PdPt2Sb2 (space group R-3m, rhombohedral), uniaxially strained by -1% along [11-20] | DFT (PBEsol) | cell volume per atom 19.5 Å^3/atom
Br6CsSbSn (space group P312, trigonal) | SCAN | cell volume per atom 43.4 Å^3/atom
lead selenide (PbSe) (space group I-43m, cubic) | r2SCAN+rVV10 | cell volume per atom 54.7 Å^3/atom [measured: PbSe (Fm-3m): volume = 28.45 Å³/atom (120 K, diffraction)]
dimolybdenum carbide (Mo2C) (space group Pnma, orthorhombic) | DFT (PBEsol) | cell volume per atom 12.2 Å^3/atom
GaLuO3 (space group P2/m, monoclinic) | DFT (PBEsol) | cell volume per atom 18.8 Å^3/atom
MgCd3S3Se (space group Pmmm), +0.75% biaxial strain in the (100) plane | hybrid DFT (HSE06) | cell volume per atom 20.6 Å^3/atom
Ca2NbO6Ru (space group C2/m, monoclinic) | MACE-MPA-0 (machine-learned potential) | cell volume per atom 12.3 Å^3/atom
CuZr (space group Cm, monoclinic) | DFT (r2SCAN) | cell volume per atom 17.4 Å^3/atom
MoSSc2 (space group R-3m, rhombohedral) | hybrid DFT (HSE06) | cell volume per atom 18.6 Å^3/atom
B4C2Co3RhY2 (space group C222, orthorhombic) | MACE-MPA-0 (machine-learned potential) | cell volume per atom 11.1 Å^3/atom
Al3GaPAs3 (space group Cm) | DFT (PBEsol) | cell volume per atom 22.2 Å^3/atom
β-tin monosulfide, +2% (010) biaxial strain | MACE-MPA-0 (machine-learned potential) | cell volume per atom 26.2 Å^3/atom [measured: unstrained SnS (Pnma): volume = 24.19 Å³/atom (diffraction)]
BaBrLaO2 (space group I4mm, tetragonal) | revTPSS | cell volume per atom 24.1 Å^3/atom
Cs3OsS4 (space group I4/mmm, tetragonal) | DFT (PBEsol) | cell volume per atom 31.5 Å^3/atom
zirconium disilicide (ZrSi2) (space group P6422, hexagonal) | PET-OMat-S (machine-learned potential) | cell volume per atom 16.8 Å^3/atom [measured: ZrSi2 (Cmcm): volume = 16.79 Å³/atom (diffraction)]
Pb4S2Se3Sn (space group R-3m, rhombohedral) | PET-OMat-S (machine-learned potential) | cell volume per atom 28.4 Å^3/atom
ordered AgCdIn0.5Ga0.5 (space group Pm, monoclinic), +2.4% (001) biaxial strain | PET-OMAD-S (machine-learned potential) | cell volume per atom 19.8 Å^3/atom
CHo2N2O2 (space group P-3m1, trigonal), P = 10 GPa | DFT (PBEsol) | cell volume per atom 12.6 Å^3/atom
HgPb2S2Te (space group I-4m2, tetragonal) | DFT (r2SCAN) | cell volume per atom 35.3 Å^3/atom
Cu4Zn3 (space group Immm, orthorhombic), P = 5 GPa | hybrid DFT (HSE06) | cell volume per atom 12.4 Å^3/atom
Co3Fe8Ni3Pt2 (space group Amm2, orthorhombic), -1.6% (100) biaxial strain | EAM (force field) | cell volume per atom 11.4 Å^3/atom
Ga2GdLaNi4 (space group P-6m2, hexagonal), P = 4 GPa | DFT (PBEsol) | cell volume per atom 16.2 Å^3/atom
Mg3MnO4 (space group Pmmm, orthorhombic), -1.6% (010) biaxial strain | rigid-ion Morse (force field) | cell volume per atom 9.7 Å^3/atom
V2Ta5 (space group I4/mmm) | MACE-MPA-0 (machine-learned potential) | cell volume per atom 17.0 Å^3/atom
HfO5SeZr (space group Pm, monoclinic), uniaxially strained by -1.5% along [010] | rev-vdW-DF2 | cell volume per atom 13.4 Å^3/atom
WY2 (space group I4/mmm, tetragonal), P = 4 GPa | r2SCAN+SOC | cell volume per atom 24.8 Å^3/atom
Hg5S4SeTeZn (space group Pm, monoclinic) | PET-MAD-S 1.6 (machine-learned potential) | cell volume per atom 26.9 Å^3/atom
Au2Hg2Mg3Sb4 (space group P-3m1, trigonal) | DFT (r2SCAN) | cell volume per atom 25.0 Å^3/atom
HgPb2STe2 (space group I4/mmm, tetragonal) | DFT (PBEsol) | cell volume per atom 30.3 Å^3/atom
ordered AgCl0.5I0.5 (space group P3m1, trigonal), uniaxially strained by +0.5% along [11-20] | PET-OMAD-S (machine-learned potential) | cell volume per atom 29.5 Å^3/atom
CoPtNi2Si4 (space group I4mm), -1.2% biaxial strain in the (001) plane | MACE-MPA-0 (machine-learned potential) | cell volume per atom 12.3 Å^3/atom
Hf2Se4Te2V (space group Cm, monoclinic) | rev-vdW-DF2 | cell volume per atom 25.0 Å^3/atom